Computed values

Compound & Space group & System & Theory & Remark & Result & lab value \\
\hline
Sr2CdO3 (strontium cadmium oxide) & Immm & - & evGW0@PBEsol & - & calculated minimum direct band gap 3.481 eV & - \\
4H-carborundum & - & - & ωB97X & - & calculated minimum direct band gap 9.577 eV & SiC (cubic, F-43m): smallest direct gap = 6.0 eV (300 K) \\
Cd2SnSiAs4 & I-4 & - & PBEsol+D3(BJ) & - & calculated minimum direct band gap 0.287 eV & - \\
Ga2Al2P3Sb & R3m & [0001]–[1-100] shear strain: +4.5% & r2SCAN meta-GGA & - & calculated minimum direct band gap 0.430 eV & - \\
ordered GaP0.8Sb0.2 & R3m & - & r²SCAN+SOC & doubtful: the gap is so narrow that the bands may be crossed or inverted & calculated minimum direct band gap 0.032 eV & - \\
Sc2InAlN4 (scandium indium aluminum nitride) & P2/m & - & evGW0@PBEsol & - & calculated minimum direct band gap 2.994 eV & - \\
Mg6SnO8 (magnesium tin oxide) & Fm-3m & - & LDA+U & - & calculated minimum direct band gap 3.880 eV & - \\
FeAsTe & P21/c & - & HSE06 hybrid DFT & - & calculated minimum direct band gap 1.665 eV & - \\
Sn6SiO8 & F-43m & - & DFT (PBEsol) & - & calculated minimum direct band gap 1.621 eV & - \\
arsenic(III) selenide (As2Se3) & P-3m1 & - & rVV10 & - & calculated minimum direct band gap 0.326 eV & As2Se3 (phase not stated): smallest direct gap = 2.0 eV (single crystal, 300 K, optical absorption) \\
RbNaTeBr6 & P312 & - & HSE06 hybrid DFT & - & calculated minimum direct band gap 3.374 eV & - \\
gallium sesquisulfide (Ga2S3) & Imm2 & (001) in-plane biaxial strain of -0.5% & GW (G0W0@r²SCAN) & - & calculated minimum direct band gap 3.204 eV & unstrained Ga2S3 (monoclinic, Cc): band gap = 3.05 eV (single crystal, 300 K, thermoreflectance) \\
Cs2SrSn2Se2S2 & C2/m & - & mTASK & - & calculated minimum direct band gap 2.242 eV & - \\
caesium niobate (CsNbO3) & P4mm & - & HSE06 hybrid DFT & - & calculated minimum direct band gap 3.915 eV & - \\
barium aluminum niobate (Ba2AlNbO6) & Fm-3m & uniaxial strain ε = +3% along [111] & HSE06 hybrid DFT & - & calculated minimum direct band gap 4.326 eV & - \\
FrCsAt2 & P4/mmm & - & HSE06 hybrid DFT & - & calculated minimum direct band gap 3.575 eV & - \\
luzonite-type In0.25Ga0.75N & - & uniaxially strained by +2% along [110], zero transverse strain & r2SCAN meta-GGA & - & calculated minimum direct band gap 1.188 eV & In0.25Ga0.75N (alloy, wurtzite, P63mc): band gap = 2.71 eV (film, spectroscopic ellipsometry) \\
Na3SbS2Se2 & Fmm2 & - & HSE06 hybrid DFT & - & calculated minimum direct band gap 2.558 eV & - \\
Na2HgGeSe4 & I-42m & - & AM05 & - & calculated minimum direct band gap 1.136 eV & - \\
Pb2Mg2S3Se & R-3m & - & HSE06 hybrid DFT & - & calculated minimum direct band gap 1.682 eV; hole effective mass (harmonic mean over directions) 0.304 m_0 & - \\
ScGaAl2N4 & Pm & at 4 GPa & HSE06 hybrid DFT & - & calculated minimum direct band gap 4.489 eV & - \\
titanium(IV) sulfide (TiS2) & C2/m & - & TASK & - & calculated minimum direct band gap 0.654 eV & - \\
wurtzite BeO & P63mc & -1% biaxial strain in the (10-10) plane & MS-B86bl & - & calculated minimum direct band gap 8.051 eV & unstrained BeO (wurtzite, P63mc): band gap = 10.6 eV \\
Sn3Ge2Si & P3m1 & - & HSE06 hybrid DFT & doubtful & calculated minimum direct band gap 0.264 eV & - \\